Computed values

When a Pb4S3Se(010) slab [No. 11] (8.4 Å film) is calculated with DFT (PBEsol), the theoretical electronic band gap is 1.16 eV. When the (110) surface of Zr4VN4 [I4/m] (9.8 Å film) is calculated with PBEsol+DMFT, the theoretical electronic band gap is 0.00 eV. We ran r²SCAN+rVV10 on a neutral nickel antisite on the copper site in TiNi2Cu [No. 123] (32-atom cell) and found that its DOS within ~0.4 eV of E_F is 0.440 states/eV per atom. We ran r²SCAN+rVV10 on Nb5S2 [I4/mmm] and found that its theoretical electronic band gap is 0.00 eV. We ran BLYP on HfScNbB6 [No. 187] and found that its DOS within ~0.4 eV of E_F is 0.128 states/eV per atom and its alloy formation enthalpy from the P6/mmm parent compounds Sc2NbB6 and Hf2NbB6 is -31.01 meV atom⁻¹. We ran PET-OMAD-S+D3(BJ) (machine-learned potential) on Sb substituting for Se (next to 2 Hf and 1 Ti) in Hf3TiS5Se3 [Cm] (1 in 9) and found that its substitution energy E_sub is 2.22 eV. We ran HSE06 hybrid DFT on a neutral missing ruthenium atom in RuFeP4 [No. 10] (24-atom cell, from the pure elements) (remark: doubtful: it includes the strain energy of another functional's geometry) and found that its defect formation energy is 5.29 eV. We ran r²SCAN+SOC on a Ti2TaSi6(001) slab [No. 21] (6.5 Å film) and found that its DOS within ~0.2 eV of E_F is 0.875 states/eV per atom. We ran HSE06 hybrid DFT on a Pd2InSb(001) slab [No. 14] (15.4 Å film) and found that its theoretical electronic band gap is 0.00 eV. When an AlBAs2(100) slab [No. 115] (16.4 Å film) is calculated with DFT (PBEsol), the surface formation energy is 0.83 J/m^2. We ran HSE06 hybrid DFT on a Hf2N(10-10) slab [No. 164] (8.3 Å film) (remark: doubtful: it includes the strain energy of another functional's geometry) and found that its surface formation energy is 2.79 J/m^2. We ran r²SCAN+rVV10 on Sc5Co4Pd [No. 123] and found that its DOS within ~0.2 eV of E_F is 0.572 states/eV per atom. We ran optPBE-vdW on mercury replacing aluminum (next to 6 Al, 1 Co, 1 Cu and 3 Rh) in RhCoCu2Al6 [No. 156] (1 in 18) and found that its DOS within ~0.4 eV of E_F is 0.382 states/eV per atom. We ran r²SCAN+rVV10 on a neutral Al vacancy (13-fold site) in CoAl3 [Cmcm] (24-atom cell, Co-rich) (remark: doubtful: a missing or small moment may come from starting with too little spin, or none) and found that its defect formation energy is 1.44 eV. We ran HLE17 on niobium replacing gallium in MAX-phase V2GaC (1 in 8) and found that its DOS within ~0.4 eV of E_F is 0.671 states/eV per atom. When ScNaNbVO7 [No. 1] is calculated with PET-OMat-S (machine-learned potential), the shear modulus (VRH average) is 31.22 GPa, the E_VRH is 82.78 GPa, the maximum phonon frequency at Γ (simulation cell) is 865.9 1/cm, the alloy formation enthalpy from the C2 parent compounds ScNaV2O7 and ScNaNb2O7 is 7.167 meV atom⁻¹, the ν_VRH is 0.326 and the v_L (polycrystal) is 5.999 km s⁻¹. We ran PBEsol+D3(BJ) on GaAl2Te3 [No. 12] (remark: doubtful) and found that its m_e* is 0.30 m₀. We ran SOGGA on Na2LiRh3S6 [No. 148] and found that its theoretical electronic band gap is 0.86 eV. We ran MS-B86bl on Ta4Ir4Al7Pb [No. 12] (far pair) (remark: doubtful: it includes the strain energy of another functional's geometry) and found that its E(pair) − E(isolated defects) is -0.001 eV. When Nb2Mo2Co3 [No. 156] is calculated with HISS (remark: doubtful), the DOS within ~0.4 eV of E_F is 0.520 states/eV per atom and the alloy formation enthalpy from the P6/mmm parent compounds Mo4Co3 and Nb4Co3 is -21.84 meV atom⁻¹. We ran HSE06 hybrid DFT on K7NaO4 [No. 44] and found that its E_f is -0.97 eV per atom. When a Ni6GeTe2(100) slab [No. 107] (3.7 Å film) is calculated with DFT (PBEsol), the ⟨d_NN⟩ is 2.384 Å, the film thickness (nucleus to nucleus) is 3.501 Å and the shortest interatomic distance d_min is 2.296 Å. When sulfur replacing nitrogen (site 3 of 4) in HfTi5N6 [No. 123] (1 in 24) is calculated with MS-PBEl, the DOS within ~0.4 eV of E_F is 0.399 states/eV per atom. When a neutral missing sulfur atom (site 1 of 4) in Cd5ZnS6 [No. 146] (24-atom cell, from the pure elements) is calculated with GAM (remark: doubtful: it includes the strain energy of another functional's geometry), the defect formation energy is 1.74 eV. When phosphorus replacing germanium (next to 1 Ge, 1 Si and 2 Sn) in Sn2SiGe2 [No. 8] (6.25% P) is calculated with r2SCAN meta-GGA, the DOS within ~0.4 eV of E_F is 0.160 states/eV per atom. We ran r2SCAN meta-GGA on HfTiRh6 [No. 123] and found that its a is 5.485 Å and its unit-cell edge length c is 3.853 Å. When a neutral missing cadmium atom in CdZn3S2Te2 [No. 156] (32-atom cell) is calculated with r2SCAN meta-GGA, the theoretical largest energy gap near the Fermi level is 1.311 eV and the theoretical HOMO-LUMO energy gap ΔE_HL is 0.000 eV. When MgSnCoF6 [P312] is calculated with DFT (PBEsol), the net magnetic moment μ is 0.33 μB/atom. We ran r²SCAN+D4 on Sr2Cu2ZnO2Se2 [No. 139] and found that its theoretical largest energy gap near the Fermi level is 1.229 eV and its theoretical HOMO-LUMO energy gap ΔE_HL is 1.229 eV. In the lab, Sr2Cu2ZnO2Se2 (I4/mmm) shows a band gap of 2.16 eV (powder, diffuse reflectance). When the (110) surface of Pt3PdNi4 [P4mm] (5.7 Å film) is calculated with HSE06 hybrid DFT (remark: doubtful: it includes the strain energy of another functional's geometry), the surface formation energy is 1.71 J/m^2. We ran r2SCAN meta-GGA on Be12Pd [I4/mmm] and found that its DOS within ~0.4 eV of E_F is 0.151 states/eV per atom. When TiCu2Al [P63/mmc] is calculated with optPBE-vdW (remark: doubtful: it includes the strain energy of another functional's geometry), the E_f is -0.24 eV per atom.